| Compound | Symmetry | System | Functional | Remark | Result | experiment |
|---|---|---|---|---|---|---|
| Sc₇CBr₁₂ | R3 | chlorine on the bromine site (site 3 of 4), 1 in 24 | HSE12s | doubtful: the cells may differ in a second way, such as a distortion that only some of them made, so their differences needn't come from the stated change | DOS within ~0.4 eV of EF 0.278 states/eV per atom | - |
| Dy₂Pd₂Cd | P4/mbm | - | PBEsol+U | - | DOS within ~0.2 eV of EF 0.589 states/eV per atom; spin polarisation in the vicinity of the Fermi level 5.39 %; largest on-site spin moment 5.048 μB | - |
| Co5NiAl6 | P2/m | - | optB88-vdW | - | DOS within ~0.4 eV of EF 0.540 states/eV per atom | - |
| TiNi₉Zn₂ | P4/mmm | neutral vacancy on the nickel sublattice (site 3 of 4), 48-atom cell | vdW-DF2 | - | DOS within ~0.4 eV of EF 1.084 states/eV per atom; spin polarisation in the vicinity of the Fermi level -21.96 %; total spin moment ms of the cell 7.832 μB; largest on-site spin moment 0.390 μB | - |
| TiNb₂Mo₅ | I4/mmm | chromium on the molybdenum site (next to 2 Mo, 4 Nb and 2 Ti), 5% Cr | r2SCAN+SOC | doubtful: the k-mesh, or the interpolation on it, may be too coarse | DOS within ~0.4 eV of EF 0.782 states/eV per atom | - |
| CuHg₂BSe₄ | C2 | - | HSEsol | - | computed E_gap 0.64 eV | - |
| BaMo₆Te₆ | P6̄ | neutral vacancy on the molybdenum sublattice (site 1 of 2), 26-atom cell, from the pure elements | r2SCAN | - | formation enthalpy 2.36 eV | - |
| LiGaS₂ | I4̄2d | - | HSEsol | - | mean atomic volume 19.5 Å3/atom | LiGaS2 (Pna21): volume 19.90 Å³/atom (diffraction) |
| CaAu7 | Fm-3m | neutral Au interstitial, 32-atom cell | optB88-vdW | - | DOS within ~0.4 eV of EF 0.284 states/eV per atom | - |
| Sr4Pd6Zn2Al7Ga | I-42m | - | r2SCAN+SOC | doubtful: it includes the strain energy of another functional's geometry | formation energy per atom -0.64 eV atom⁻¹ | - |
| ScMnGe | I4/mmm | - | PBEsol | without LO-TO splitting | highest-frequency Γ mode without LO–TO splitting 291 1/cm | - |
| Cs₂IrCl₄Br₂ | I4/mmm | - | r2SCAN | - | DOS within ~0.2 eV of EF 0.683 states/eV per atom; spin polarisation in the vicinity of the Fermi level -94.43 %; largest on-site spin moment 0.565 μB | - |
| (110)-oriented Ni₂GaSi surface | P4/mmm | 3.9 Å film | HSE06 | doubtful: it includes the strain energy of another functional's geometry | E_surf 1.20 J m-2 | - |
| Rb₆TeSe₅ | P31m | - | SevenNet-0+D3(BJ) (machine-learned potential) | doubtful: it relaxed to a cell whose proportions differ from the given one's by over 8% | S-wave velocity of the polycrystalline material 1.676 km/s; Debye temperature derived from elastic moduli 164.3 K | - |
| LaLuCu₂O₂Se₂ | P4mm | fluorine on the oxygen site, 1 in 8 | HSE06 | doubtful: it includes the strain energy of another functional's geometry | ΔE_sub 1.14 eV | - |
| Ru5Pt2 | Immm | (010) surface, 3.8 Å film | vdW-DF | - | vacuum work function 4.79 eV | - |
| CaZrGe₂O₇ | C2 | - | HSE06 | - | computed E_gap 5.97 eV | - |
| (001)-oriented YAu₂ surface | I4/mmm | 13.4 Å film | vdW-DF3-opt2 | - | vacuum work function 4.93 eV | - |
| ordered In₀.₂Ga₀.₈P | R3m | - | r2SCAN | - | computed maximum bandgap in the neighbourhood of the Fermi energy 1.540 eV; computed highest occupied to lowest unoccupied eigenvalue gap 1.540 eV | - |
| Ni₈In₂Bi | P4/mmm | neutral nickel-on-indium antisite defect, 44-atom cell, from the pure elements | r2SCAN+rVV10 | - | formation enthalpy 0.66 eV | - |
| TiCoGa2 | - | (001) film, about 9 Å thick (on the ordered crystal's own axes), with In for the outermost Ga | r2SCAN | - | DOS within ~0.2 eV of EF 0.417 states/eV per atom | - |
| NpOI | P4/nmm | tellurium on the iodine site, 1 in 8 | LDA+U | - | total spin moment ms of the cell 31 μB; largest on-site spin moment 3.373 μB | - |
| (010)-oriented BaCuCrTe₃ surface | P2₁/m | 8.4 Å film | r2SCAN+rVV10 | - | vacuum work function 4.20 eV | - |
| HfTa2Cr8Al | P3m1 | Nb substituting for Ta (next to 12 Cr, 3 Hf and 1 Ta), 1 in 6 | r2SCAN+SOC | - | DOS within ~0.4 eV of EF 0.722 states/eV per atom | - |
| (010)-oriented In₂TiF₆ surface | C2/m | 15.0 Å film | HSEsol | - | computed E_gap 2.34 eV | - |
| (110)-oriented V₂Mo surface | I4/mmm | 6.4 Å film | r2SCAN+SOC | - | E_surf 2.81 J m-2 | - |
| (001)-oriented PtCu₅Zn₆ surface | Immm | 5.7 Å film | HSE06 | doubtful: it includes the strain energy of another functional's geometry | E_surf 1.27 J m-2 | - |
| ZrTi2WN2 | Amm2 | (010) surface, 10.4 Å film | PBEsol | - | DOS within ~0.2 eV of EF 0.769 states/eV per atom | - |
| TaTe₅ | Cmcm | - | PET-OMat-S (machine-learned potential) | doubtful: it includes the strain energy of another functional's geometry | formation energy per atom -0.17 eV atom⁻¹ | - |
| InGa₅P₆ | Pmm2 | cadmium on the gallium site (site 3 of 3), 1 in 10 | WC | doubtful: it includes the strain energy of another functional's geometry | ΔE_sub 1.36 eV | - |
| Co₂Al₃Si | Fd3̄m | - | mBEEF | - | DOS within ~0.4 eV of EF 0.326 states/eV per atom | - |
| Ti₅Co₃ | P6₃/mcm | neutral native titanium interstitial, 32-atom cell | BLYP | - | DOS within ~0.4 eV of EF 1.043 states/eV per atom | - |